Calculated properties

* tantalum oxide (Ta2O5) in Cmcm, neutral vacant tantalum site, 42-atom cell: BLYP (remark: doubtful: the moment doesn't fit the electron count, so bands are partly filled on this k-mesh) computed largest spacing between adjacent energy levels near the Fermi level 1.903 eV, computed HOMO-LUMO energy gap ΔEHL 0.000 eV; vs experimental value: undoped Ta2O5 (Amm2): band gap = 4.0 eV (powder, diffuse reflectance)
* wurtzite AlAs: HSE06@PBE computed largest spacing between adjacent energy levels near the Fermi level 2.426 eV, computed HOMO-LUMO energy gap ΔEHL 2.426 eV; vs experimental value: AlAs (cubic, F-43m): band gap = 2.16 eV (indirect)